r2SCAN predicts that FrIO3 [R3m, rhombohedral] has an effective mass of electrons of 0.75 m₀.
r2SCAN predicts that FeNi3 [Pmmm, orthorhombic] has a volume of 11 Å^3/atom. When FeNi3 (Pm-3m) is measured, the volume is 11.14 Å³/atom (diffraction).
r2SCAN gives LiNbO2F2 [P21/c, monoclinic] a ΔE_hull of 9 meV atom⁻¹, an E_coh of 5.69 eV per atom and a D_calc of 4.16 g/cm³.
r2SCAN+rVV10 gives K4CeU3S8 [R-3m, rhombohedral] a formation enthalpy of -1.9 eV per atom.